Calculated properties

1. Al3DyC3 (P63/mmc): HSE06 (remark: doubtful: the cells may be in different spin or electronic states, so their differences needn't come from the stated change) density of states within about 0.4 eV of the Fermi level 0.296 states/eV per atom, spin polarisation near the Fermi level -94.79 %, largest spin moment on one atom 4.948 μB
2. AgIn7 (P-6m2): HSE06 (remark: doubtful: the cell and its end members may not have kept one structure) energy of mixing from Ag and In in the P63/mmc structure 26.81 meV/atom
3. hexagonal MnFeP (P-62m): r2SCAN density of states within about 0.4 eV of the Fermi level 0.339 states/eV per atom, spin polarisation near the Fermi level 2.33 %, largest spin moment on one atom 3.220 μB; vs expt.: MnFeP (Pnma): ordered moment = 2.6 μB (for Mn)
4. Cu2AgAu4 (Pbam), palladium substituting for gold (12-fold site), substituted fraction x = 1/16: vdW-DF-cx density of states within about 0.4 eV of the Fermi level 0.310 states/eV per atom
5. SnGa8 (I4/mmm), (101) surface, film thickness 8.0 Å: PBEsol (remark: doubtful) surface energy 0.55 J/m²
6. AlGaNSb (Cc): PBEsol elastic Debye temperature 379.9 K
7. NbVO4 (Pmma), neutral vacancy on the oxygen sublattice (next to 2 Nb and 1 V), pure-element reservoirs, 24-atom supercell: r2SCAN formation energy 5.65 eV
8. SrIr4Ga2Ge4, (001) film, about 9 Å thick (on the ordered crystal's own axes), with Sn for the outermost Ge: PBEsol mean distance to the nearest neighbour 2.515 Å, height between the outermost atoms 8.586 Å, distance from a replaced site to the nearest atom of the rest of the film 2.733 Å
9. Zn4AgPd5 (P4/mmm): r2SCAN+rVV10 volume 14.1 Å³ per atom
10. CuScOS (P4/nmm), (101) surface, film thickness 13.2 Å: LDA (remark: doubtful: the cells may differ in a second way, such as a distortion that only some of them made, so their differences needn't come from the stated change) ionization energy 4.75 eV
11. Al2CaTe4 (I422), (100) surface, film thickness 4.0 Å: HSE06 electron affinity 3.17 eV
12. Pd8Ti (I4/mmm): PBEsol volume 14.5 Å³ per atom